| Crystal | Space group | System | lab value | Functional | Average volume per atom [Å³/atom] |
|---|---|---|---|---|---|
| Ag5In4Sn | Cm | (010) in-plane biaxial strain of -2% | - | PBEsol | 21 |
| WMoN2 | P-3m1 | +2% biaxial strain in the (11-20) plane | - | r²SCAN | 10 |
| nitratine (NaNO3) | - | - | volume 12.28 Å³/atom (diffraction) | PBE | 13 |
| GaBAsSb | R3m | - | - | PET-OMAD-S (machine-learned potential) | 20 |
| InAlAsBi | P3m1 | - | - | optB88-vdW | 32 |
| HfVTi2Si4 | Pmm2 | - | - | PBE | 15 |
| Pt2PdCoSi4 | Pm | - | - | revPBE | 15 |
| In2AsSb | P3m1 | (0001) in-plane biaxial strain of +3% | - | SevenNet-l3i5 (machine-learned potential) | 34 |
| ZrO2 | Pbcn | - | ZrO2 (P21/c): volume 11.70 Å³/atom (diffraction) | rigid-ion Morse (force field) | 13 |
| ZnBi2O6 | Pmn21 | -2.4% axial strain in the [010] direction | - | MACE-MPA-0 (machine-learned potential) | 14 |
| 1T-HfSe2 | P-3m1 | - | - | rev-vdW-DF2 | 25 |
| Ge5Si3 | P3m1 | pressurized to 1.5 GPa | - | TPSS | 22 |
| TiNbCo4 | F-43m | (110) in-plane biaxial strain of -1.5% | - | PBEsol | 12 |
| BTaO4 | I41/amd | - | volume 8.82 Å³/atom (diffraction) | AM05 | 9 |
| PdNi3GeSi3 | Pm | +2% biaxial strain in the (100) plane | - | PBEsol | 13 |
| Pb2ZrNbO6 | Fm-3m | (001) in-plane biaxial strain of +1.6% | - | PET-MAD-S 1.6 (machine-learned potential) | 14 |